Calculations on Ga2Sc2YN5 [Imm2, #44] (+1.6% uniaxial strain along [001]) with DFT-PBE yield a calculated lowest direct band-gap energy E_dir of 0.996 eV. Calculations on Ti2PbSrO6 [I4mm, #107] (-2.25% uniaxial strain along [001], other dimensions held) with HSE03 yield a calculated lowest direct band-gap energy E_dir of 3.211 eV. With DFT (LDA), we obtain for Bi3SbTe6 [R3m, #160] (-3% biaxial strain in the (0001) plane, other dimensions held) (remark: doubtful: the gap is so narrow that the bands may be crossed or inverted) a calculated lowest direct band-gap energy E_dir of 0.128 eV. With PBEsol0, we obtain for KCu2NbSe4 [Ama2] (-2.4% biaxial strain in the (001) plane) a calculated lowest direct band-gap energy E_dir of 3.013 eV. With HSE06@PBE, we obtain for SnMg2SiO6 [R3, #146] (+3% uniaxial strain along [0001], other dimensions held) a calculated lowest direct band-gap energy E_dir of 5.263 eV. With hybrid DFT (HSE06), we obtain for a two-dimensional (2D) nanosheet of Sb2S3 (-1% biaxial strain in its plane) a calculated lowest direct band-gap energy E_dir of 2.061 eV. With DFT (LDA), we obtain for Ti2ZrGeO8 [Cm, #8] a calculated lowest direct band-gap energy E_dir of 2.652 eV. When TiBaO3 (Pm-3m) is measured, the band gap is 3.41 eV (thermal gap from high-temperature equilibrium conductivity (above 600 C), conductivity minimum vs PO2). Calculations on cubic perovskite TiBaO3 with DFT-PBEsol yield a calculated lowest direct band-gap energy E_dir of 1.856 eV. In experiments on ZrO2 (monoclinic, P21/c), the smallest direct gap is 5.3 eV (electron energy loss spectroscopy). With DFT (r2SCAN), we obtain for cubic ZrO2 [Fm-3m, #225] a calculated lowest direct band-gap energy E_dir of 4.228 eV. With HSE06@PBE, we obtain for TaSbO5 [Cmmm] (at 20 GPa) a calculated lowest direct band-gap energy E_dir of 2.798 eV. With GW (G0W0 from PBE), we obtain for HgMg2SeTe2 [P3m1] (+2.4% biaxial strain in the (0001) plane, other dimensions held) a calculated lowest direct band-gap energy E_dir of 0.778 eV. Calculations on SnTiS4 [I-4m2, #119] (at 3 GPa) with AM05 yield a calculated lowest direct band-gap energy E_dir of 0.429 eV. Calculations on Hf4SSe7 [P3m1] (+1% biaxial strain in the (0001) plane) with HSE06@PBE yield a calculated lowest direct band-gap energy E_dir of 2.240 eV. Calculations on VPO5 [C2/m] with hybrid DFT (HSE06) yield a calculated lowest direct band-gap energy E_dir of 3.561 eV. Calculations on Ba2TiSnO6 [Fm-3m] with PBE0 yield a calculated lowest direct band-gap energy E_dir of 5.026 eV. With rSCAN, we obtain for Y3ScO6 [R3] a calculated lowest direct band-gap energy E_dir of 5.188 eV.